Simulation summary

| Compound | Space group | experiment | Theory | Result |
|---|---|---|---|---|
| Mg2AuGe | Pmmn | - | r²SCAN | permittivity at 633 nm (ε1) -25; permittivity at 633 nm (ε2) 18 |
| K4CaNp3O12 | Im-3m | - | r²SCAN+U | electrons per atom (filled shells, K 3p) 6.0; band centre from the valence band top (filled shells, K 3p) -11.73 eV; electrons per atom (filled shells, Np 6d) 1.7; band centre from the valence band top (filled shells, Np 6d) -2.98 eV; electrons per atom (filled shells, Np 5f) 3.6; band centre from the valence band top (filled shells, Np 5f) -1.25 eV |
| C54 titanium disilicide | Fddd | volume = 14.14 Å³/atom (diffraction) | r²SCAN | volume 14 Å³ per atom |
| SrNi2Pt | R-3m | - | r²SCAN | electrons per atom (filled shells, Ni 3d) 8.9; band centre from the Fermi level (filled shells, Ni 3d) -1.56 eV; electrons per atom (filled shells, Pt 5d) 9.1; band centre from the Fermi level (filled shells, Pt 5d) -3.63 eV |
| C8H12CuN18O6 | P-1 | - | r²SCAN+rVV10 | nearest neighbours (N–H) 1.02 Å; nearest neighbours (C–H) 1.09 Å; nearest neighbours (O–N) 1.24 Å; nearest neighbours (N–N) 1.28 Å; nearest neighbours (C–N) 1.32 Å; nearest neighbours (Cu–N) 1.95 Å |
| ordered Cs0.5K1.5Se | Pmc21 | - | r²SCAN+rVV10 | mean Bader basin volume (Cs) 39.7 Å³; mean Bader basin volume (K) 23.7 Å³; mean Bader basin volume (Se) 51.2 Å³ |
| CaHAsO4·H2O | Pbcn | - | r²SCAN+rVV10 | electron mass within layers 0.52 m_e; electron density of states mass 0.51 m_e; effective density of conduction states at 300 K 9.2e+18 per cm³; distance to the next conduction band 0.49 eV; hole mass 16 m_e; hole mass within layers 13 m_e |
| Ni4Zn5 | I4/mmm | - | r²SCAN | states at the Fermi level 0.52 per eV per atom |
| lanthanum fluoride (LaF3) | P63cm | - | r²SCAN + spin-orbit coupling | valence spin splitting 0.00 meV; conduction spin splitting 0.00 meV |
| Ag6Zn6Ga | P6/mmm | - | r²SCAN | states at the Fermi level 0.25 per eV per atom |
| ordered SrSnAs0.5P0.5 | P4mm | - | r²SCAN+rVV10 | shear modulus 25.7 GPa; Young's modulus 64.8 GPa; Poisson ratio 0.26; density 4.95 g/cm³; hydrostatic bulk modulus 45.4 GPa; universal anisotropy index 1.9 |
| Ca2Pd6Sb | C2/m | - | r²SCAN | unscreened plasma energy of free electrons 4.01 eV; least unscreened plasma energy over polarisations 3.53 eV; plasmonic quality −ε1/ε2 at 633 nm 0.36; sunlight absorbed by an opaque piece 40 %; daylight through a 10 nm film 32 %; width of hyperbolic range 0.00 eV |